{"formula": "Ca3Pd7C2", "sg": "R-3m, No. 166", "xc": "DFT-r2SCAN", "magnetic moment per atom [Bohr magnetons per atom]": 0.00}
{"formula": "CuCdAlTe3", "sg": "Cm, No. 8", "xc": "derived from DFT (r²SCAN)", "band gap of the r2SCAN starting point for G0W0 [eV]": 1.01}
{"formula": "CdI2-type GeS2", "xc": "diffusion Monte Carlo on cohesion (with LDA's fixed nodes)", "E_coh (DMC) [eV per atom]": 3.49, "lab value": "GeS2 (phase not stated): cohesive energy = 3.63 eV per atom (heats of formation)"}
{"formula": "Mg4VO5", "sg": "I4/m, No. 87", "xc": "PBEsol+DMFT at 600 K", "smaller of the magnetic-ion shares of the valence and conduction band edge states in DMFT, taken as 0 when no gap exists or a wide band sets it [%]": 0.00}
{"formula": "murdochite-type Ni6MnO8", "sg": "Fm-3m", "case": "(100) surface", "xc": "r²SCAN+U", "γ_surf [J/m^2]": 1.18}
{"formula": "monoclinic Cu2GeS3", "xc": "r²SCANh", "V/N [Å3/atom]": 18.3}
{"formula": "AlTaO4", "sg": "C2/m, No. 12", "xc": "DFT-HSE06", "theoretical smallest direct gap [eV]": 6.11}
{"formula": "Pb3O4", "sg": "Pbam", "xc": "r²SCAN+rVV10", "rigidity modulus [GPa]": 28, "Young's modulus [GPa]": 72}
{"formula": "LiCoCrO4", "sg": "Imma, No. 74", "xc": "r²SCAN+U", "bulk elastic modulus [GPa]": 144}
{"formula": "Ca5Al6O14", "sg": "Cmc21", "case": "(021) surface", "xc": "DFT-r2SCAN", "remark": "perhaps lowered by a distortion", "γ_surf [J/m^2]": 1.36}
{"formula": "X2 phase Y2SiO5", "xc": "PBE0", "theoretical E_g [eV]": 7.21, "lab value": "optical gap = 6.69 eV (8 K)"}
{"formula": "LaCu3Ru4O12", "sg": "Im-3", "xc": "DFT-r2SCAN", "enthalpy of formation [eV per atom]": -1.38}
{"formula": "rock-salt MgS", "xc": "DFT-r2SCAN", "enthalpy of formation [eV per atom]": -1.68, "lab value": "formation enthalpy = -351.6 kJ/mol (298 K)"}
{"formula": "BaMn2O4", "sg": "P2_1/m, No. 11", "xc": "r²SCAN+U", "volumetric mass density [g cm⁻³]": 5.29, "E_hull (compound itself excluded from the hull) [meV/atom]": 11}
{"formula": "Fe3Al", "sg": "Fm-3m, No. 225", "xc": "PBEsol+DMFT at 600 K with a fixed double counting, paramagnetic", "DMFT spectral gap in the paramagnetic state [eV]": 0.0, "largest DMFT instantaneous local moment m_inst along the spin quantisation axis [μ_B]": 2.60, "maximum persistent local magnetic moment along one axis in the paramagnetic state (DMFT) [μ_B]": 2.29, "lab value": "band gap = 0 eV (metallic, no gap)"}
{"formula": "SrBe2P2", "sg": "I4/mmm, No. 139", "xc": "LAK", "magnetic moment per atom [Bohr magnetons per atom]": 0.00}